Calculations on the (11-20) surface of CdGa4P4S [R3m] with r²SCAN yield an IP of 5.64 eV.

Calculations on the (11-20) surface of Rb4CdBr6 [R-3c] with r²SCAN yield an IP of 5.93 eV.

In experiments on CuSCN (3-layer polytype, R3m), the ionisation energy is 5.72 eV (film, nanostructure, synchrotron photoemission). With r²SCAN, we obtain for the (11-20) surface of beta-CuSCN [R3m] an IP of 5.05 eV.

Calculations on Ge$_8$Se$_7$S (001) [P$\bar{1}$] with r2SCAN+rVV10 yield an IP of 5.04 eV.

With r2SCAN+rVV10, we obtain for ScAs$_3$S$_6$ (11$\bar{2}$0) [R$\bar{3}$] an IP of 6.11 eV.

With r²SCAN, we obtain for In$_2$BaSb$_4$ (001) [Pnma] an IP of 3.37 eV.

Calculations on the (100) surface of RhSbS [P213] with r2SCAN+rVV10 yield an IP of 5.08 eV.

With r2SCAN+rVV10, we obtain for Be$_2$GeSiN$_4$ (010) [Pc] an IP of 5.75 eV.

Calculations on In$_3$AgP$_2$Se$_2$ (001) [P$\bar{4}$m2] with r2SCAN+rVV10 yield an IP of 5.98 eV.

With r²SCAN, we obtain for ZnSiN$_2$ (110) [I$\bar{4}$2d] an IP of 6.08 eV.

Calculations on Sn$_4$S$_5$ (110) [I4/m] with r2SCAN+rVV10 yield an IP of 4.98 eV.

With r2SCAN+rVV10, we obtain for chalcopyrite AlAgTe$_2$ (110) an IP of 5.63 eV.

Calculations on the (001) surface of TaO(PO4) [P4/n] with r²SCAN yield an IP of 9.23 eV.

With r2SCAN+rVV10, we obtain for Cu$_2$SiTe$_2$Se (010) [Cc] an IP of 5.01 eV.

With r²SCAN, we obtain for orthorhombic perovskite ScYO$_3$ (121) an IP of 6.41 eV.

Calculations on the (001) surface of lisiguangite (PtCuBiS$_3$) with r²SCAN yield an IP of 5.13 eV.

With r²SCAN, we obtain for the (310) surface of Dy2O2(SO4) [C2/c] (remark: 4f levels left out) an IP of 6.97 eV.

With r²SCAN, we obtain for Al$_4$CdAs$_4$S (11$\bar{2}$0) [R3m] an IP of 5.68 eV.

Calculations on MgAg$_2$GeO$_4$ (010) [Pc] with r²SCAN yield an IP of 5.39 eV.

With r²SCAN, we obtain for InLiGe$_2$O$_6$ (110) [C2/c] an IP of 7.67 eV.

Calculations on OsLi$_4$O$_5$ (110) [I4/m] with r²SCAN yield an IP of 4.56 eV.

With r²SCAN, we obtain for the (10-14) surface of MgGe(BO3)2 [R-3] an IP of 7.46 eV.

Calculations on Te$_2$O$_5$ (001) [P2$_1$] with r2SCAN+rVV10 yield an IP of 7.37 eV.

Calculations on the (100) surface of SnN2 [Pa-3] with r²SCAN yield an IP of 4.24 eV.

Calculations on ZnPo (110) [F$\bar{4}$3m] with r²SCAN yield an IP of 4.89 eV.

With r²SCAN, we obtain for the (31-1) surface of BaAl4O7 [C2/c] an IP of 6.54 eV.

Calculations on IrRbS$_2$ (0001) [R$\bar{3}$m] with r2SCAN+rVV10 yield an IP of 1.65 eV.

With r2SCAN+rVV10, we obtain for the (0001) surface of PtS2 [R-3m] an IP of 6.23 eV.

Calculations on SnMgAg$_2$S$_4$ (001) [P$\bar{4}$2m] with r2SCAN+rVV10 yield an IP of 5.53 eV.

With r2SCAN+rVV10, we obtain for In$_2$CdGeN$_4$ (102) [I$\bar{4}$2m] an IP of 5.41 eV.

Measurements on ZrSe2 (P-3m1) find an ionisation energy of 6.12 eV (single crystal, (001) face, photoemission). With r2SCAN+rVV10, we obtain for CdI2-type ZrSe$_2$ (0001) an IP of 5.96 eV.

With r²SCAN, we obtain for the (10-11) surface of CsLi6NbO6 [R-3m] an IP of 3.55 eV.